Crystal  Symmetry  Case  Functional  Remark  Electron effective mass [m0]  experiment
SnSi$_{5}$C$_{6}$  No. 156  -  GFN1-xTB (tight binding)  -  0.74  -
Ga$_{6}$TeSe$_{2}$S$_{3}$  No. 8  -  PBE+D3(BJ)  -  0.16  -
Zr$_{3}$GeO$_{8}$  No. 12  lattice parameters set to Sn$_{3}$GeO$_{8}$ values  PBEsol  -  0.65  -
WTeMo$_{2}$O$_{12}$  No. 107  (001)-plane biaxial strain: +1%  PBE  -  0.37  -
Zr3HfO8  P-4m2  -2% biaxial strain in the (001) plane  PBEsol  -  0.86  -
BaCaZr$_2$O$_6$  No. 38  -  LDA  -  0.74  -
SrTiO3  Amm2  -  WC  -  0.64  SrTiO3 (Pm-3m): electron mass 1.5 mₑ (a cyclotron mass, at a low temperature, by quantum oscillations, on electron-doped single crystals)
InCsCl$_{4}$  No. 137  at p = 4 GPa  PBE  -  0.49  -
ordered Hf$_{0.75}$Zr$_{0.25}$O$_{2}$  No. 38  (001)-plane biaxial strain: -0.75%  PBE  -  0.97  -
half-Heusler CoTiSb  -  -  rev-vdW-DF2  -  2.23  -
β-quartz SiO$_{2}$  -  (10$\bar{1}$0)-plane biaxial strain: -1%  PBEsol  -  0.52  SiO2 (amorphous): electron mass 0.5 m_e (film, tunnelling effective mass, thermally grown thin oxide, Fowler-Nordheim tunnelling)
SnZnO$_{3}$  No. 155  (0001) in-plane biaxial strain of -3.6%, no out-of-plane cell relaxation  PBE  -  0.20  -
Ti$_{3}$GeO$_{8}$  No. 8  -  revPBE  doubtful  0.87  -
Cs2PbGeO4  C2  -  r2SCAN  -  1.21  -
Sn$_{2}$PbBaO$_{6}$  No. 123  under +3.6% shear between [100] and [001]  PBEsol  -  0.22  -
cubic perovskite SnPbO$_{3}$  No. 221  -  PBEsol  -  0.22  -
α-ZrNBr  -  lattice parameters set to ZrNI values  LDA (VWN)  -  0.42  -
K2CuBiBr6  Fm-3m  on the lattice of K2CuBiI6  r²SCAN+D3(BJ)  -  0.30  -
MgCd2Zn3Se6  P31m  -1.2% uniaxial strain along [1-100]  PBE+U  -  0.13  -
ordered GaTe0.25Se0.25S0.5  Pm  -  LDA  -  0.35  -
BaCaHf$_2$O$_6$  No. 123  -  AM05  -  0.48  -
Al$_{4}$HgMgO$_{8}$  No. 216  -  PBE+D4  -  0.30  -
HgSr$_{2}$B$_{2}$O$_{6}$  No. 166  (0001)-plane biaxial strain: -1%  PBE  -  0.36  -
SnGe$_{3}$Si$_{2}$N$_{8}$  No. 6  uniaxial strain ∥ [100]: -1%  PBEsol  -  0.32  -
ordered Ga$_{0.5}$Al$_{0.5}$N  No. 156  -  LDA  -  0.27  -
AlTlF$_{4}$  No. 140  -  PBE  -  0.54  -
ordered W$_{0.5}$Mo$_{0.5}$O$_{3}$  No. 99  -  SCAN  doubtful  0.26  -
Ti$_{2}$SrPbO$_{6}$  No. 123  at p = 10 GPa  r2SCAN  doubtful  0.63  -
TiGeSiO$_{6}$  No. 3  uniaxial strain ∥ [001]: -1.2%  PBEsol  -  2.91  -
PbMg3S4  R3m  at 4 GPa  PBE  -  0.77  -
Pb2HfZrO6  P4/mmm  on the lattice of Pb2HfTiO6  PBEsol  -  0.25  -
HfSe$_{2}$  -  two-dimensional structure  PW91  -  0.33  -